{"formula": "cubic perovskite calcium metastannate", "xc": "PBE", "atomic volume [A^3/atom]": 13, "experiment": "volume 12.28 Å³/atom (diffraction)"}
{"formula": "NbSn2", "sg": "Fddd", "case": "+1.2% uniaxial strain along [001]", "xc": "PET-MAD-S 1.6 (machine-learned potential)", "atomic volume [A^3/atom]": 23, "experiment": "unstrained NbSn2 (Fddd): volume 22.19 Å³/atom (diffraction)"}
{"formula": "tetragonal FePtNi₆", "sg": "P4/mmm", "xc": "PBEsol", "atomic volume [A^3/atom]": 11}
{"formula": "high-temperature tetragonal niobyl phosphate", "case": "-2% equibiaxial strain in (001)", "xc": "PET-OMat-S (machine-learned potential)", "atomic volume [A^3/atom]": 13, "experiment": "unstrained NbPO5 (P4/n): volume 11.97 Å³/atom (diffraction)"}
{"formula": "monoclinic zirconium(IV) oxide", "case": "-1.5% equibiaxial strain in (010)", "xc": "PET-OMat-S (machine-learned potential)", "atomic volume [A^3/atom]": 12, "experiment": "unstrained ZrO2 (P21/c): volume 11.73 Å³/atom (298 K, diffraction)"}
{"formula": "β-trisilicon tetranitride", "sg": "P6₃/m", "case": "+1.6% [0001] uniaxial strain", "xc": "GFN1-xTB (tight binding)", "atomic volume [A^3/atom]": 11, "experiment": "unstrained Si3N4 (P63/m): volume 10.39 Å³/atom (150 K, diffraction)"}
{"formula": "cubic C (carbon)", "sg": "Fd3̄m", "case": "at 6 GPa", "xc": "PET-MAD-S 1.6 (machine-learned potential)", "atomic volume [A^3/atom]": 6, "experiment": "C (Fd-3m) at ambient pressure: volume 5.67 Å³/atom (313 K, diffraction)"}
{"formula": "P", "sg": "Cmce", "case": "at 2 GPa", "xc": "vdW-DF-C09", "atomic volume [A^3/atom]": 17, "experiment": "P (Cmce) at ambient pressure: volume 19.03 Å³/atom (293 K, diffraction)"}
{"formula": "orthorhombic Bi₂FeAlO₆", "sg": "Amm2", "xc": "PBEsol", "remark": "not the ground state; doubtful: the cells may be in different spin or electronic states, so their differences needn't come from the stated change", "atomic volume [A^3/atom]": 12}
{"formula": "hexagonal NbMoSe₄", "sg": "P6̄m2", "case": "+0.75% equibiaxial strain in (0001)", "xc": "rev-vdW-DF2", "atomic volume [A^3/atom]": 22}
{"formula": "rhombohedral MgZnGe₂O₆", "sg": "R3", "xc": "MACE-MPA-0+D3(BJ) (machine-learned potential)", "atomic volume [A^3/atom]": 10}
{"formula": "Pd2Ge", "sg": "P63/mmc", "xc": "PBE", "atomic volume [A^3/atom]": 15}